{"compound": "ordered Mg0.5Zn0.5O", "space_group": "R-3m", "method": "DFT (PBEsol)", "orientationally averaged effective hole mass (harmonic average) [m_e]": 1.063, "arithmetic mean of the Voigt and Reuss shear moduli [GPa]": 86.05, "Young's modulus (Voigt–Reuss–Hill average) [GPa]": 221.5, "elastic stiffness constant C11 [GPa]": 311.3, "elastic stiffness constant C12 [GPa]": 110.5}
{"compound": "ordered Sc0.5Al0.5N", "space_group": "R-3m", "system": "(0001) biaxial strain, ε = -1.6%", "method": "DFT (PBEsol)", "orientationally averaged effective hole mass (harmonic average) [m_e]": 0.479, "strain-induced change in total energy [meV per atom]": 9.381, "mean in-plane normal stress in the tension-positive convention [GPa]": -9.658}
{"compound": "CdZn3O4", "space_group": "P-43m", "system": "on the lattice of MgZn3O4", "method": "DFT (PBE)", "orientationally averaged effective hole mass (harmonic average) [m_e]": 0.240}
{"compound": "Al1 N3 Sc2", "space_group": "I4/mmm", "method": "TASK", "orientationally averaged effective hole mass (harmonic average) [m_e]": 0.405}
{"compound": "ordered Cs0.25Rb0.75F", "space_group": "Pm-3m", "method": "DFT-LDA", "remark": "doubtful", "orientationally averaged effective hole mass (harmonic average) [m_e]": 1.343}
{"compound": "wurtzite InP", "measured": "InP (P63mc): hole mass = 0.25 m_e (nanostructure, in the basal plane, magneto-photoluminescence up to 29 T)", "method": "GLLB-SC", "orientationally averaged effective hole mass (harmonic average) [m_e]": 0.233}
{"compound": "zinc-blende ZnS", "space_group": "F-43m", "system": "at 3 GPa", "measured": "ZnS (zincblende, F-43m) at ambient pressure: hole mass = 0.59 m_e (300 K)", "method": "AM05", "orientationally averaged effective hole mass (harmonic average) [m_e]": 0.377}
{"compound": "B3 AlP", "system": "uniaxially strained by +1% along [001]", "method": "DFT (PBE)", "orientationally averaged effective hole mass (harmonic average) [m_e]": 0.346, "strain-induced change in total energy [meV per atom]": 0.549, "σ (uniaxial, tension positive) [GPa]": 0.872}
{"compound": "alpha-CuGaO2", "system": "uniaxially strained by +3.6% along [0001]", "method": "MS2", "remark": "doubtful", "orientationally averaged effective hole mass (harmonic average) [m_e]": 1.131}
{"compound": "wolframite InTaO4", "space_group": "P2/c", "system": "on the lattice of YTaO4", "method": "AM05", "orientationally averaged effective hole mass (harmonic average) [m_e]": 3.008}
{"compound": "dolomite CaMgC2O6", "space_group": "R-3", "system": "-3% biaxial strain in the (0001) plane, other dimensions held", "method": "DFT (PBE)", "remark": "doubtful", "orientationally averaged effective hole mass (harmonic average) [m_e]": 3.434}
{"compound": "tetragonal rutile SnO2", "system": "(001) biaxial strain, ε = -0.5%", "method": "MS2", "orientationally averaged effective hole mass (harmonic average) [m_e]": 1.425}